DFT results

Within r²SCAN, the (021) facet of nickel zirconium tungsten nitride NiZr24W7N48 (#8) (NSP calculation) is found to have a surface energy σ of 1.03 J m-2.
The (100) facet of Sr-Bi compound Sr4Bi3 (#220) was studied in PBEsol, where its work function equals 2.92 eV.
MgTi4N5 (Immm) was studied in r²SCAN (remark: 100% if the elements aren't told apart), where its surface area fraction of the dominant form on the equilibrium crystal shape equals 67 %.
The (121) facet of manganese tantalum niobium oxide MnTaNbO6 (#18) was studied in r²SCAN, where its surface energy σ equals 1.12 J m-2.
The (211) surface of Cu2MnSn (Fm-3m) was studied in r²SCAN, where its surface energy σ equals 1.01 J m-2.
the magnesium titanium oxide Mg6TiO8 (#225) was studied in r²SCAN+rVV10, where its ΔEf equals -3.08 eV per atom.
Within r²SCAN+rVV10, Ag2PS3 (#14) is found to have a crystal density of 4.60 g/cm3, an E_compound − E_competing phases of 6 meV per atom and a cohesive energy (E_coh) of 3.44 eV per atom.
Within the study of adsorption in BEEF-vdW (on RPBE's structures), the (10-14) surface of TiVC2 (R-3m) is found to have a standard deviation of the hydrogen adsorption energy over the BEEF-vdW ensemble of 0.10 eV, a BEEF-vdW ensemble standard deviation of the OH adsorption energy of 0.31 eV and a σ_BEEF-vdW(ΔE_ads(H) − ΔE_ads(OH)) of 0.34 eV.
Within r²SCAN+rVV10, Ca2OTe (P4/nmm) is found to have a volume of 22.6 A^3/atom.
the Y-Ni compound Y5Ni2 (#15) was studied in r²SCAN, where its calculated energy gap equals 0.00 eV.
The (102) facet of Sc-Co-Ga compound ScCoGa5 (#123) (NSP calculation) was studied in r²SCAN, where its surface energy σ equals 1.28 J m-2.
InB3O6 (#186) was studied in r²SCAN, where its magnetization M equals 0.00 μB/atom.
Within vdW-DF3-opt2, ZrSnTe4 (Cmc21) (remark: with spin-orbit coupling) is found to have an E_compound − E_competing phases of 41 meV per atom.
Zn2CoTeO6 (R3) was studied in r²SCAN+U, where its magnetization M equals 0.00 μB/atom.
columbite MnNb2O6 was studied in r²SCAN+rVV10, where its ΔEf equals -2.80 eV per atom.
Within r²SCAN+rVV10, Ta24B6Te47S (Pm) (no spin) is found to have a ΔEf of -0.49 eV per atom.
Sb16Te3 (0001) (#166) was studied in r²SCAN+rVV10, where its surface energy σ equals 0.21 J m-2.
the sodium tin sulfide Na4Sn3S8 (#15) was studied in HSE06, where its calculated direct gap Eg^dir equals 2.80 eV and its bandgap calculated with spin–orbit coupling (SOC) equals 2.69 eV.
Measurements on Y2Mo3O12 (tetragonal, P-421m) find a density of 4.79 g/cm³. the yttrium molybdenum oxide Y2Mo3O12 (#32) was studied in r²SCAN, where its crystal density equals 3.86 g/cm3, its E_compound − E_competing phases equals 7 meV per atom and its cohesive energy (E_coh) equals 6.21 eV per atom.
As measured, Bi2Ti4O11 (C2/c) has a volume of 12.20 Å³/atom (diffraction). Within r²SCAN, Bi2Ti4O11 (C2/c) is found to have a volume of 12.3 A^3/atom.
The (310) facet of praseodymium silicide Pr3Si2 (#127) was studied in r²SCAN, where its surface energy σ equals 1.06 J m-2.
the magnesium cadmium telluride MgCd2Te3 (#119) was studied in r²SCAN+rVV10, where its ΔEf equals -0.69 eV per atom.
Within r²SCAN, Na2ZnSiS4 (#82) is found to have a crystal density of 2.53 g/cm3, an E_compound − E_competing phases of 17 meV per atom and a cohesive energy (E_coh) of 3.63 eV per atom.
Within r²SCAN+rVV10, the (310) facet of holmium magnesium telluride Ho2MgTe4 (#227) is found to have a surface energy σ of 0.63 J m-2.